Simulation summary

[PET-OMAD-S (machine-learned potential)] InAlN₂(112̄0) surface in R3̄m, 7.7 Å film: surface formation energy = 2.02 J/m^2
[DFT (PBEsol)] B2 iron rhodium in Pm3̄m: ΔHf = 0.00 eV per atom
[DFT (PBE)] BST 50/50 in Imm2: mean interatomic distance between strontium and its 12 nearest neighbouring atoms = 2.842 Å
[PET-OMat-S (machine-learned potential)] FeCo₈Se₈ in Fm3̄m: bulk modulus = 95 GPa
[LAK] Li4Zn4AsP3 in P-43m (remark: doubtful: it includes the strain energy of another functional's geometry): E_mix (ref. LiZnP and LiZnAs, both F4̄3m) = 3.436 meV/atom
[HSE06@PBE] barium disulfide(100) surface in Cmmm, 8.6 Å film: conduction band minimum below the vacuum level = 2.13 eV
[DFT (PBEsol)] lautite (CuAsS) in Pnma, (010) surface, 7.5 Å film: surface formation energy = 0.51 J/m^2
[DFT (PBE)] thortveitite-type magnesium diarsenate(110) surface in C2/m, 10.3 Å film: avg. NN distance rNN = 1.773 Å, slab thickness between the outermost nuclei = 9.609 Å, smallest interatomic separation = 1.697 Å
[DFT (PBEsol)] Si₃GeSn₂ in P3m1, Si_Ge⁰ center, 24-atom cell: D(E) averaged from about 0.4 eV below to about 0.4 eV above EF = 0.090 states/eV per atom
[DFT (PBE)] Ta₄WTiC₆(010) surface in C2/m, 9.4 Å film: D(E) averaged from about 0.2 eV below to about 0.2 eV above EF = 0.388 states/eV per atom
[r2SCAN meta-GGA] SiSn in R3m (remark: doubtful): D(E) averaged from about 0.4 eV below to about 0.4 eV above EF = 0.092 states/eV per atom
[PBE+D3(BJ)] W3S5Se in Cm, sheet, 2 layers: avg. NN distance rNN = 2.421 Å, z_max − z_min of the atomic positions = 9.462 Å, average spacing between adjacent layers = 6.138 Å
[PBE+D3(BJ)] PdNb₂S₃Se₃ in Cm: unit-cell parameter a = 11.99 Å, b lattice parameter = 3.279 Å, unit-cell edge length c = 10.07 Å, density = 5.819 g/cm^3, avg. NN distance rNN = 2.459 Å, cell angle beta (conventional cell) = 115.6 °
[WC] Ag3Sn, (100) film, about 7 Å thick, with Cu for the outermost Ag: E_vac − EF = 4.52 eV
[DFT (PBEsol)] CoNiSi₂(010) surface in Pmc2₁, 17.3 Å film: D(E) averaged from about 0.2 eV below to about 0.2 eV above EF = 0.417 states/eV per atom
[DFT (PBEsol)] Co₃Si₂(112̄0) surface in P6̄m2, 7.5 Å film: D(E) averaged from about 0.2 eV below to about 0.2 eV above EF = 0.976 states/eV per atom, spin polarization near the Fermi level = -33.94 %, largest on-site spin moment = 0.772 μB
[GFN1-xTB (tight binding)] Ge₃Si in R3m: computed largest energy gap near the Fermi level = 0.211 eV, computed energy separation between the highest filled and lowest empty states = 0.211 eV
[DFT (PBE)] Sr₂CoH₆(111) surface in Fm3̄m, 8.6 Å film: slab thickness between the outermost nuclei = 6.293 Å, smallest interatomic separation = 1.612 Å
[DFT (PBE)] gallium sesquioxide, (0001) film, about 9 Å thick, with Sc for the outermost Ga: VBM depth below vacuum = 3.84 eV
[r2SCAN+D3(BJ)-ATM] strontium hafnium oxide in Pnma: computed Eg^dir = 4.791 eV [measured: SrHfO3 (Pnma): band gap = 6.1 eV (film, spectroscopic ellipsometry)]
[DFT (PBEsol)] Sn₂SSe(112̄0) surface in R3̄m, 6.2 Å film: surface formation energy = 0.55 J/m^2
[DFT (PBEsol)] PbSnSSe in R3m, (11-20) surface, 8.4 Å film: surface formation energy = 0.30 J/m^2
[r2SCAN meta-GGA] AuCuSn₂(112̄0) surface in P312, 7.3 Å film: surface formation energy = 0.76 J/m^2
[DFT (PBE)] CaGaGeH in P3m1, (11-20) surface, 10.4 Å film: conduction band minimum below the vacuum level = 3.63 eV
[PW91] Nb₂CN(112̄0) surface in P3m1, 9.8 Å film (remark: doubtful: it includes the strain energy of another functional's geometry): surface formation energy = 1.46 J/m^2
[r2SCAN meta-GGA] Be₄Se₃S in P4̄3m, V_Be⁰ center, 64-atom cell: total spin moment per cell = 1.98 μB, largest on-site spin moment = 0.184 μB
[DFT (PBEsol)] ScAl₃O₆ in R3: Voigt–Reuss–Hill shear modulus = 119.7 GPa, Young's modulus E in the Hill approximation = 303.6 GPa, frequency of the highest optical mode at Γ in the computed cell = 707.7 1/cm, E_mix (ref. Sc₂O₃ and Al₂O₃, both R3̄c) = 40.04 meV/atom, Poisson's ratio (Hill) = 0.268, polycrystalline longitudinal sound velocity = 9.730 km s⁻¹
[DFT (PBEsol)] InAl₂N₂P(112̄0) surface in P3m1, 6.9 Å film: conduction band minimum below the vacuum level = 4.50 eV
[r2SCAN meta-GGA] Zr₂SSeTe₂ in P3m1, As_Te center (site 1 of 2), 1 in 8 (remark: doubtful: it includes the strain energy of another functional's geometry): energy of substitution = 0.90 eV
[DFT (PBE)] HfZr₃C₂N₂ in Cmmm: D(E) averaged from about 0.4 eV below to about 0.4 eV above EF = 0.254 states/eV per atom, E_mix (ref. HfZr₃N₄ and HfZr₃C₄, both Cmmm) = -46.42 meV/atom
[Stillinger-Weber (force field)] Hg₇Se₂Te₅ in Cm: θD from elastic constants = 144.7 K
[HSE06@PBE] Zn₃CdHg₂S₆ in P1: computed E_gap = 1.93 eV